Computed values

r2SCAN+rVV10 gives MoCu4Al3 (space group P4/mmm) a volume of 13.0 Å³/atom.
DFT (PBEsol) predicts that RhCu2Ga (space group P4/mmm) (+3% uniaxial strain along [110]) has a volume of 12.7 Å³/atom.
DFT-LDA predicts that CsInBr₂ (space group R-3m) has a volume of 38.3 Å³/atom.
HSE06 hybrid DFT predicts that ScYPtGa (space group Amm2) has a volume of 21.1 Å³/atom.
N12 predicts that IrAuCu₂ (space group R3m) has a volume of 13.9 Å³/atom.
HSE03 predicts that SrCaN₄ (space group C2) has a volume of 14.2 Å³/atom.
r2SCAN meta-GGA gives AlBAsSb (space group R3m) (at 8 GPa) a volume of 17.6 Å³/atom.
r2SCAN meta-GGA gives Al7As2Sb5 (space group R3m) (-1% uniaxial strain along [11-20]) a volume of 27.4 Å³/atom.
HSE06 hybrid DFT predicts that A15 V₃Pt (space group Pm-3n) has a volume of 13.5 Å³/atom. In the lab, it shows a volume of 13.89 Å³/atom (diffraction).
MACE-MPA-0 (machine-learned potential) gives SrBiBS₄ (space group C2/m) (-1.2% biaxial strain in the (100) plane) a volume of 23.7 Å³/atom.
r2SCAN meta-GGA predicts that MgZnHg4Se4Te2 (space group Cm) has a volume of 29.6 Å³/atom.
SevenNet-0+D3(BJ) (machine-learned potential) gives YScCu₂O₂Te₂ (space group P4mm) a volume of 17.3 Å³/atom.